DFT results

According to revTPSS, B1 silicon carbide has a theoretical band-gap energy of 0.00 eV. In experiments on SiC (phase not stated), the band gap is 3.26 eV.

According to SCAN, RuCoB<sub>2</sub> (P2<sub>1</sub>/m) has a theoretical band-gap energy of 0.00 eV.

According to DFT-PBEsol, AlAsO<sub>4</sub> (aluminum arsenate) (P3<sub>1</sub>21) has a theoretical band-gap energy of 3.80 eV.

At the GW (G0W0@PBEsol) level, NaAgF<sub>2</sub> (P4/mmm) shows a theoretical band-gap energy of 2.42 eV.

At the hybrid DFT (HSE06) level, SrPbTi<sub>2</sub>O<sub>6</sub> (Fm-3m) shows a theoretical band-gap energy of 3.25 eV. Experimentally, Pb0.5Sr0.5TiO3 (alloy) has an optical gap of 3.55 eV (film).

At the RPBE level, CaMgPBr (R3m) shows a theoretical band-gap energy of 1.97 eV.

According to GW (G0W0@LDA), zinc-blende beryllium sulfide (uniaxial strain ∥ [001]: -1%) has a theoretical band-gap energy of 4.47 eV. As measured, unstrained BeS (F-43m) has a band gap of 5.5 eV.

At the DFT-PBEsol level, Rb<sub>2</sub>PdAgF<sub>6</sub> (I4/mmm) (uniaxial strain ∥ [001]: -3%) shows a theoretical band-gap energy of 0.00 eV.

At the DFT-PBE level, Ni3Au2Ag3Sn4 (P2/m) shows a theoretical band-gap energy of 0.00 eV.

At the DFT-PBE level, InOF (indium oxyfluoride) (Fddd) shows a theoretical band-gap energy of 1.32 eV.

According to DFT-PBEsol, MnAu2 (I4/mmm) (+3% biaxial strain in the (001) plane, other dimensions held) has a theoretical band-gap energy of 0.00 eV.

At the DFT-PBEsol level, InAlO3 (C2/m) shows a theoretical band-gap energy of 2.08 eV.

According to DFT-PBEsol, Ba<sub>2</sub>Pt<sub>5</sub>Pd<sub>5</sub> (Cmmm) (-0.75% biaxial strain parallel to (001)) has a theoretical band-gap energy of 0.00 eV.

According to DFT-PBE, Hf<sub>3</sub>Pt (P6<sub>3</sub>/mmc) has a theoretical band-gap energy of 0.00 eV.

At the WC level, Ru3Rh (P-6m2) (-1.5% biaxial strain in the (0001) plane) shows a theoretical band-gap energy of 0.00 eV.

According to HSE06@PBE, anatase hafnia (-1% biaxial strain parallel to (001)) has a theoretical band-gap energy of 6.43 eV. As measured, unstrained HfO2 (P21/c) has a band gap of 5.9 eV.